{"formula": "L12 PtPd3", "sg": "Pm-3m", "case": "-3% biaxial strain in the (001) plane", "xc": "MS-B86bl", "V/N [Å³/atom]": 14.5}
{"formula": "Mg2 O5 Zn3", "sg": "I-4m2", "case": "under biaxial strain of -2% in the (001) plane", "xc": "rigid-ion Morse (force field)", "V/N [Å³/atom]": 11.7}
{"formula": "Al1 Pt2 Sb1 Zr2", "sg": "I-42d", "xc": "DFT (r2SCAN)", "V/N [Å³/atom]": 20.8}
{"formula": "Al6 Mn3 Nb2 V1", "sg": "Imm2", "xc": "hybrid DFT (HSE06)", "V/N [Å³/atom]": 13.4}
{"formula": "Ca4PAsI2", "sg": "P2/m", "xc": "DFT (LDA)", "V/N [Å³/atom]": 27.9}
{"formula": "MgPd5", "sg": "Cmmm", "case": "at 3 GPa", "xc": "hybrid DFT (HSE06)", "V/N [Å³/atom]": 14.8}
{"formula": "Mg4Mn3RuAl4", "sg": "Immm", "xc": "MACE-MPA-0 (machine-learned potential)", "V/N [Å³/atom]": 18.8}
{"formula": "Ag2 Pb1 S4 Sr1", "sg": "I-42m", "xc": "DFT (PBEsol)", "V/N [Å³/atom]": 22.7}
{"formula": "C2 Hf3 Sn2 Zr1", "sg": "P3m1", "xc": "DFT (r2SCAN)", "V/N [Å³/atom]": 17.5}
{"formula": "LaRhGe3", "sg": "I4mm", "xc": "DFT (r2SCAN)", "V/N [Å³/atom]": 19.9}
{"formula": "LiNbO3-type MgTiO3", "sg": "R3c", "case": "-0.5% uniaxial strain along [0001]", "xc": "DFT (r2SCAN)", "V/N [Å³/atom]": 10.1, "expt.": "unstrained MgTiO3 (R-3): volume = 10.25 Å³/atom (diffraction)"}
{"formula": "monoclinic BaBiO3", "sg": "C2/m", "xc": "SevenNet-l3i5 (machine-learned potential)", "V/N [Å³/atom]": 17.2, "expt.": "volume = 16.35 Å³/atom (diffraction)"}